Computed values

C2 W1 Zr1 (R-3m); r²SCAN (remark: doubtful: it includes the strain energy of another functional's geometry); formation energy: -0.52 eV per atom
half-Heusler HfPtGe; GLLB-SC; m_h* (harmonic average over directions): 0.321 m₀
ordered In₀.₅Ga₁.₅O₃ (Cm); HSE06@PBE; theoretical minimum direct band gap: 3.490 eV; vs measured: In0.5Ga1.5O3 (alloy, monoclinic beta-Ga2O3 type (dominant), C2/m): band gap 4.55 eV (film)
ordered Mg₀.₂₅Zn₀.₇₅O (Amm2), -3.6% biaxial strain in the (010) plane, other dimensions held; PBE0@PBE; theoretical minimum direct band gap: 4.010 eV; vs measured: Mg0.25Zn0.75O (alloy, wurtzite, P63mc): band gap 3.8 eV (film, 300 K, optical absorption)